First-principles data

BiSbTe<sub>2</sub>Se, nanosheet by r²SCAN => average nearest-neighbor distance ⟨d<sub>NN</sub>⟩ 2.930 Å, z<sub>max</sub> − z<sub>min</sub> of the atomic positions 7.625 Å, cell parameter a 4.264 Å, b-axis lattice constant 7.381 Å, average nearest-neighbor distance around Te (CN = 3) 3.105 Å, average nearest-neighbor distance around Se (CN = 3) 2.844 Å
Co<sub>2</sub>NiAl<sub>3</sub> [P3m1], neutral Ni vacancy (VNi), pure-element reservoirs, 54-atom supercell by MACE-MPA-0 (machine-learned potential) => E<sub>f</sub> 1.40 eV
In4P2AsSb [P-4m2], neutral P-on-Sb antisite, 32-atom cell, from the pure elements by HSE => E<sub>f</sub> -0.33 eV
ScPdCuNi<sub>3</sub> [R3m] by PET-OMat-S (machine-learned potential) => G<sub>Hill</sub> 71.04 GPa, Young's modulus E in the Hill approximation 184.7 GPa, highest Γ-point phonon frequency of the simulation cell 359.5 1/cm, enthalpy of mixing ΔH<sub>mix</sub> from the F-43m end members ScPdNi<sub>4</sub> and ScPdCu<sub>4</sub> 1.091 meV per atom, Poisson's ratio from the Hill-averaged bulk and shear moduli 0.300, polycrystalline longitudinal sound velocity 5.490 km/s
TaW<sub>3</sub>Nb [Fmm2] by GGA-PBEsol => Debye temperature from elastic constants 331.1 K
Ni<sub>3</sub>AlTe<sub>4</sub> [I-42m] by GGA-PBEsol => cell volume per atom 23.9 Å^3/atom
orthorhombic dimolybdenum carbide by HSE (remark: doubtful: it includes the strain energy of another functional's geometry) => E<sub>form</sub> -0.15 eV per atom [observed: formation enthalpy = -52.3 kJ/mol (orthorhombic, 298 K)]
Ga<sub>7</sub>N<sub>2</sub>P<sub>2</sub>As<sub>3</sub> [P1], S replacing N (SN) (site 2 of 2), 1 out of 4 by MACE-MPA-0+D3(BJ) (machine-learned potential) => energy of substitution -1.35 eV
RbInS2 [R-3m] by r²SCAN => cell volume per atom 25.4 Å^3/atom [observed: RbInS2 (C2/c): volume = 29.33 Å³/atom (diffraction)]
Ba2Au3 [R-3m], (11-20) surface, 11.9 Å film by r²SCAN+SOC => specific surface energy 0.63 J m-2
Ca2Au2Al [C2/c], (100) surface, 9.8 Å film by GGA-PBEsol => mean density of states in a window of roughly ±0.2 eV centred on E<sub>F</sub> 0.527 states/eV per atom
BaFeRhAs<sub>2</sub> [I-4m2], neutral Fe vacancy (VFe), pure-element reservoirs, 25-atom supercell by r²SCAN+rVV10 (remark: doubtful: a missing or small moment may come from starting with too little spin, or none) => E<sub>f</sub> 0.18 eV